Simulation summary

MACE-MPA-0 (machine-learned potential) run on Ba2OsInO6 (Fm-3m, No. 225) (remark: not the ground state) finished: polycrystalline longitudinal sound velocity = 5.327 km s⁻¹, aggregate shear-wave velocity VS = 2.912 km s⁻¹, Debye temperature ΘD from the average sound velocity = 396.0 K
PBEsol run on NiCu (Pm-3m) finished: lattice parameter along the a axis = 2.789 Å, calculated density = 9.361 g cm⁻³, nearest-neighbor distance averaged over all atoms = 2.415 Å
LDA run on LiNa2CuSe2 (P-6m2, No. 187) finished: theoretical band gap = 0.4 eV
PBE+U run on SrNdNiO4 (Cmcm, No. 63) finished: mean atomic volume = 13 A^3/atom
PBEsol run on Sr2LaTaO6 (R-3) finished: elastic tensor component C33 = 184.4 GPa, elastic tensor component C44 = 33.51 GPa, polycrystalline Poisson's ratio ν (Hill average) = 0.344, polycrystalline longitudinal sound velocity = 5.388 km s⁻¹, aggregate shear-wave velocity VS = 2.625 km s⁻¹, Debye temperature ΘD from the average sound velocity = 355.4 K
PW91 run on SiIn (P63mc, No. 186) (remark: doubtful: it includes the strain energy of another functional's geometry) finished: ΔEf = 0.5 eV per atom
PBEsol run on hexagonal Laves phase TaCr2 finished: D(E) averaged from about 0.4 eV below to about 0.4 eV above EF = 0.950 states/eV per atom
PBE+D3(BJ) run on LiAg2 (P-3m1, No. 164) finished: theoretical band gap = 0.0 eV
MACE-MPA-0 (machine-learned potential) run on NaLiTa2O6 (R3, No. 146) finished: elastic tensor component C44 = 19.72 GPa, polycrystalline Poisson's ratio ν (Hill average) = 0.281, polycrystalline longitudinal sound velocity = 4.298 km s⁻¹, aggregate shear-wave velocity VS = 2.372 km s⁻¹, Debye temperature ΘD from the average sound velocity = 338.8 K
LDA run on Ti2CoAl (P4/mmm, No. 123) finished: D(E) averaged from about 0.2 eV below to about 0.2 eV above EF = 1.275 states/eV per atom, average vF = 1.727 10⁵ m/s, largest atomic spin magnetic moment = 0.002 μ_B
LDA (VWN) run on fluorite-type CoSi2 (Fm-3m), +1% uniaxial strain along [111] finished: theoretical band gap = 0.0 eV
PBEsol run on Li2MgCd (P63/mmc, No. 194) finished: lowest optical phonon frequency at Γ (imaginary shown as negative) = -41.89 cm^-1
PBE run on paraelectric LiNbO3, under biaxial strain of +0.5% in the (11-20) plane finished: lattice parameter along the a axis = 5.240 Å, c-axis lattice parameter = 13.87 Å, calculated density = 4.486 g cm⁻³, nearest-neighbor distance averaged over all atoms = 1.994 Å, shortest Nb nearest-neighbour distance = 1.997 Å, longest center-to-vertex distance in the Nb coordination polyhedron = 2.003 Å [measured: unstrained LiNbO3 (R-3c): a = 5.138, c = 13.499 Å (diffraction); unstrained LiNbO3 (ilmenite, R3c): density 4.628 g/cm³ (single crystal)]
PET-OMat-S (machine-learned potential) run on tetragonal LaC2 (remark: without LO-TO splitting) finished: highest-frequency Γ mode without LO–TO splitting = 1646 cm^-1
PBE run on Pt2CuAl (I-4m2, No. 119) finished: ΔEf = -0.5 eV per atom
PBE+D3(BJ) run on Sn2HfS6 (P-3m1, No. 164) finished: mean atomic volume = 22 A^3/atom